Calculated properties

Formula & Symmetry & measured & Functional & Remark & Formation energy from the elements [eV atom⁻¹] \\
\hline
L12 LuPd$_{3}$ & - & - & r2SCAN0 & - & -1.08 \\
dolerophanite (Cu$_{2}$O(SO$_{4}$)) & - & formation enthalpy -223.8 kcal/mol (single crystal, 298 K) & BEEF-vdW & - & -0.89 \\
Na2CdGe2S6 & Cc & - & MS2 & - & -0.77 \\
CrSi & P213 & formation enthalpy -15 kcal/mol (298 K) & r2SCAN+rVV10 & - & -0.19 \\
Tl$_{2}$BiP$_{2}$S$_{7}$ & C2/c, monoclinic & - & PBE0 & - & -0.44 \\
rock-salt LiCl & - & formation enthalpy -408.8 kJ/mol (cubic, 298 K) & HSE06+D3 & - & -2.09 \\
EuB6 & Pm-3m & - & DFT-r2SCAN & - & -0.55 \\
CeNi$_{2}$Al$_{3}$ & P6/mmm, hexagonal & - & RPBE & - & -0.60 \\
FeGa$_{3}$ & P4$_{2}$/mnm, tetragonal & formation enthalpy -99.2 kJ/mol (powder, 298 K, direct synthesis calorimetry) & OFR2 & - & -0.20 \\
HfRh$_{3}$ & Pm$\bar{3}$m, cubic & - & RPBE & - & -0.71 \\
spinel ZnCo$_{2}$O$_{4}$ & - & - & r2SCAN+D3 & - & -1.52 \\
langbeinite Tl$_{2}$Cd$_{2}$(SO$_{4}$)$_{3}$ & - & - & r2SCAN0 & - & -1.53 \\
YbPO$_{4}$ & I4$_{1}$/amd, tetragonal & formation enthalpy -1937 kJ/mol (powder, 298 K, oxide-melt drop solution calorimetry) & DFT-PBEsol & - & -2.81 \\
NaInTe$_{2}$ & I4/mcm, tetragonal & - & DFT-PBE & - & -0.58 \\
Lu$_{5}$Si$_{3}$ & P6$_{3}$/mcm, hexagonal & - & r2SCAN+D4 & - & -0.77 \\
cubic Laves phase CaAl$_{2}$ & - & formation enthalpy -100 kJ/mol, or -0.346 eV/atom & LAK & - & -0.35 \\
orthorhombic Ni$_{2}$Si & - & formation enthalpy -141 kJ/mol, or -0.486 eV/atom (thermochemical value of Oelsen and Samson-Himmelstjerna) & vdW-DF2 & it relaxed far from the starting structure & -0.29 \\
Na$_{3}$WO$_{4}$Cl & P4/nmm, tetragonal & - & r2SCAN0 & - & -2.25 \\
kagome Fe3Sn2 & R-3m & - & BLYP & - & 0.14 \\
BaGa2Si2O8 & C2/c & - & r2SCAN+D3 & - & -2.80 \\
α-CoI2 & P-3m1 & formation enthalpy -88.7 kJ/mol (298 K) & PBE0 & - & -0.62 \\
tetragonal Pt$_{2}$Si & - & formation enthalpy -213.4 kJ/mol & RPBE & - & -0.71 \\
chalcopyrite CuFeS$_{2}$ & - & formation enthalpy -190.4 kJ/mol, or -0.4933 eV/atom (tetragonal, 298 K) & HSEsol & - & -0.58 \\
PrFe4P12 & Im-3 & - & PBE+D3 & - & -0.74 \\